Compound & Space group & Case & Method & Atomic volume [Å^3/atom] & measured \\
\hline
CsCl-type ZrRu & - & - & RPBE & 17.7 & volume 17.21 Å³/atom (diffraction) \\
FeCo₃Ni & Cm, no. 8 & (001) biaxial strain, ε = -0.75% & PET-OMat-S (machine-learned potential) & 10.9 & - \\
CsCl-type RuTa & - & - & r2SCAN+rVV10 & 15.7 & volume 16.19 Å³/atom (diffraction) \\
HfCrC2 & R-3m & - & MACE-MPA-0 (machine-learned potential) & 10.2 & - \\
Cu₃Zn₂ & R3̄m, no. 166 & - & DFT (PBE) & 13.0 & - \\
ordered InP₀.₅As₀.₂₅Sb₀.₂₅ & R3m, no. 160 & - & DFT (PBE) & 29.6 & - \\
L12 Nb₃Si & - & - & DFT (PBEsol) & 16.3 & volume 18.79 Å³/atom (diffraction) \\
Ag₂CuIn & P3m1, no. 156 & - & DFT (PBEsol) & 16.9 & - \\
YAu₂Tl & Fm3̄m, no. 225 & - & MACE-MPA-0 (machine-learned potential) & 22.5 & - \\
Mo₃P & I4̄2m, no. 121 & - & DFT (PBEsol) & 14.2 & volume 14.46 Å³/atom (173 K, diffraction) \\
YScN₂ & P4/mmm, no. 123 & -1.5% uniaxial deformation along [100] & DFT (PBEsol) & 12.7 & - \\
Si-III & - & - & DFT (PBE) & 18.5 & volume 18.26 Å³/atom (diffraction) \\